CuFeGe2O6 in C222 was studied in PBE+U, where its magnetic moment equals 0.50 μB per atom. ordered ZnS0.5Se0.5 in P3m1 was studied in GGA-PBEsol, where its electron effective mass equals 0.14 electron masses. ordered GeS0.25Se0.75 in Pm was studied in rev-vdW-DF2, where its calculated band gap equals 0.79 eV. In the lab, GeS0.25Se0.75 (alloy, Pnma) shows a band gap of 1.27 eV (nanostructure, diffuse reflectance). 1T-tin disulfide was studied in B3LYP, where its calculated band gap equals 2.41 eV. In the lab, it shows a band gap of 2.1 eV (berndtite). Within GGA-PBEsol, a sheet of zinc chloride is found to have an electron affinity of 3.11 eV. In2GaAs3 in P3m1 (+4.5% biaxial (0001) strain at constant perpendicular cell length) was studied in HSE, where its calculated band gap equals 0.25 eV. Within GGA-PBE, Sr2VSbO6 in P4/mmm is found to have a density of states within about 0.2 eV of the Fermi level of 0.218 states/eV per atom, a spin polarisation near the Fermi level of 90.41 % and a largest spin moment on one atom of 1.734 μB. YbReMnSb2 in P3m1 (at 2 GPa) was studied in GGA-PBE, where its lattice constant a equals 3.933 Å, its lattice constant c equals 8.387 Å, its density equals 9.724 g/cm³, its mean distance to the nearest neighbour equals 2.719 Å, its shortest distance from Sb to its first shell of neighbours equals 2.647 Å and its longest distance from Sb to its first shell of neighbours equals 2.726 Å.